r²SCAN gives monoclinic sodium hexafluoroarsenate(V) (NaAsF<sub>6</sub>) [Cm, #8] (remark: without LO-TO splitting) a highest zone-center phonon of 695 cm⁻¹. r²SCAN+rVV10 predicts that Au4Zn3Bi2 [I4/mmm] has a volume of 19.0 Å³ per atom. r²SCAN+rVV10 gives CsBaSb [Pnma] (remark: without LO-TO splitting) a highest zone-center phonon of 114 cm⁻¹. rVV10 predicts that SnSb [P-3m1] has a volume of 31.7 Å³ per atom. When SnSb (Fm-3m) is measured, the volume is 28.79 Å³/atom (diffraction). HSE06+D3 predicts that monoclinic antimony sulfide bromide (SbSBr) [C2/m, #12] has a formation energy of -0.47 eV per atom. r²SCAN+rVV10 predicts that zinc-blende SnSi has a calculated Kane energy of the transition across the least direct gap of 17.86 eV. strained cells' stresses (r²SCAN+rVV10) gives hexagonal molybdenum(IV) selenide (MoSe<sub>2</sub>) [P6<sub>3</sub>/mmc, #194] a longitudinal modulus, as AMSET was given it of 96 GPa. r²SCAN+rVV10 gives monoclinic H<sub>5</sub>O<sub>2</sub>F [P2<sub>1</sub>, #4] a volume of 8.1 Å³ per atom. r²SCAN with independent particles and HSE06's gap, where absorption reaches 1 per μm predicts that cubic perovskite AgMgF<sub>3</sub> [Pm-3m, #221] (remark: by direct transitions alone, 0.95 eV above the indirect gap) has a photon energy at which absorption reaches 1 per μm of 5.19 eV. r²SCAN predicts that orthorhombic HfCoH<sub>3</sub> (hafnium cobalt hydride) [Cmcm, #63] has a volume of 7.7 Å³ per atom. r²SCAN predicts that tetragonal beryllium chromate (BeCrO<sub>4</sub>) [I-4, #82] has an electron mass in the lightest direction of 4.48 mₑ, an electron mass in the heaviest direction of 11.84 mₑ, a density-of-states mass of the electrons of 7.87 mₑ, an electrons' distance to the next band at their edge of 0.37 eV, an electrons' least distance to the next band, among the states near their edge of 0.11 eV and a hole mass in the lightest direction of 5.05 mₑ. PBE gives orthorhombic intermetallic CaIn<sub>2</sub>Sn<sub>2</sub> [Cmmm, #65] (wavelength: 300, thickness: 10) a least plasma energy over polarisations of 5.01 eV, a reflectance at 300 nm of 70 %, a plasmonic quality −ε1/ε2 at 300 nm of 1.51, a lightness L* of 93, a redness a* of -1 and a yellowness b* of 3. r²SCAN predicts that monoclinic HfTi<sub>2</sub>S<sub>6</sub> (hafnium titanium sulfide) [C2/m, #12] has a density of 4.03 g/cm³, an energy above competing phases of 14 meV/atom and a cohesive energy of 5.30 eV/atom. rev-vdW-DF2 predicts that O3-NaScO<sub>2</sub> has a magnetic moment of 0.00 μB per atom. r²SCAN+rVV10 with independent particles and HSE06's gap, at long wavelengths gives Ag5Hg4P8Cl5 [C2/m] a long-wave birefringence by independent particles of 0.214 and a long-wave refractive index by independent particles of 2.70. r²SCAN gives monoclinic Sr<sub>2</sub>TaSbO<sub>6</sub> [P2<sub>1</sub>/c, #14] a volume of 14.3 Å³ per atom.